{"formula": "ZrAu2", "sg": "#139", "xc": "DFT-PBEsol", "near-Fermi-level density of states (DOS, window half-width ≈ 0.2 eV) [states/eV per atom]": 0.541, "average v_F [10⁵ m/s]": 2.481}
{"formula": "BaPt2Zn2", "sg": "#139", "case": "(100) face, 4.3 Å film", "xc": "AM05", "near-Fermi-level density of states (DOS, window half-width ≈ 0.2 eV) [states/eV per atom]": 0.414}
{"formula": "V2Cr2GaSe8", "sg": "#44", "case": "(110) face, 5.0 Å film", "xc": "DFT (r2SCAN)", "net magnetization [μB per atom]": 0.69}
{"formula": "Ni5GeAs", "sg": "P4/mmm", "case": "neutral Ge vacancy, 28-atom cell", "xc": "HSEsol", "remark": "doubtful: the average over energy may be far from the value at the Fermi level itself, and can even change the other way", "near-Fermi-level density of states (DOS, window half-width ≈ 0.4 eV) [states/eV per atom]": 0.221}
{"formula": "LiAlSe2", "sg": "I-42d", "case": "(110) surface, 6.2 Å film", "xc": "HSEsol", "theoretical E_gap [eV]": 3.28, "experiment": "bulk LiAlSe2 (Pna21): band gap = 3.6 eV (powder, optical band gap)"}
{"formula": "Ga4AlAsSb4", "sg": "#160", "xc": "LAK", "near-Fermi-level density of states (DOS, window half-width ≈ 0.4 eV) [states/eV per atom]": 0.036}
{"formula": "CoNiAs", "sg": "#216", "case": "Pd at the Co position (Pd(Co)), 1 in 8", "xc": "DFT (r2SCAN)", "length of lattice vector a [Å]": 5.407, "⟨d⟩ from the doped site to its 4 NNs [Å]": 2.435, "relative change in volume per atom [%]": 2.260}
{"formula": "Zr2Ti2Fe2As3", "sg": "#38", "xc": "PET-OMat-S (machine-learned potential)", "remark": "doubtful: it relaxed to a cell whose proportions differ from the given one's by over 8%", "volume per atom [Å^3/atom]": 15.9}
{"formula": "Y2Sc3GaN6", "sg": "#12", "case": "(100) face, 20.6 Å film", "xc": "SCAN", "remark": "doubtful: it includes the strain energy of another functional's geometry", "E_surf [J/m²]": 0.97}
{"formula": "aluminum diboride", "sg": "#191", "case": "Mn at the Al position (Mn(Al)), 1 in 24", "xc": "HISS", "near-Fermi-level density of states (DOS, window half-width ≈ 0.4 eV) [states/eV per atom]": 0.103, "spin polarization near the Fermi level [%]": -1.77, "total magnetization of the cell [μ_B]": 4.118, "max. atomic spin moment m_s [μ_B]": 4.086}
{"formula": "In3Se2S2", "sg": "#12", "case": "(010) face, 5.8 Å film", "xc": "TASK", "WF [eV]": 5.56}
{"formula": "PdNi4", "case": "slab model of the (110) surface, about 8 Å thick ({210} on the underlying cubic axes), with Pt for the outermost Ni", "xc": "DFT (r2SCAN)", "WF [eV]": 4.95}
{"formula": "BaMg3", "sg": "#225", "case": "(110) face, 5.5 Å film", "xc": "r2SCAN+SOC", "remark": "doubtful", "near-Fermi-level density of states (DOS, window half-width ≈ 0.2 eV) [states/eV per atom]": 0.886}
{"formula": "NdCuSi", "sg": "P63/mmc", "case": "(11-20) surface, 4.1 Å film", "xc": "PBEsol+SOC", "net magnetization [μB per atom]": 1.05}
{"formula": "ZrTiFe2", "sg": "#123", "xc": "PET-OMat-S (machine-learned potential)", "stiffness matrix element C44 [GPa]": 58.15, "Poisson's ratio ν_H in the Hill approximation": 0.303, "longitudinal acoustic velocity (polycrystalline average) [km s⁻¹]": 5.972, "aggregate shear-wave velocity V_S [km s⁻¹]": 3.176, "elastic Debye temperature θ_D [K]": 434.4}
{"formula": "FeRh2Pt", "sg": "I-4m2", "case": "(100) surface, 3.8 Å film", "xc": "DFT-PBEsol", "WF [eV]": 5.10}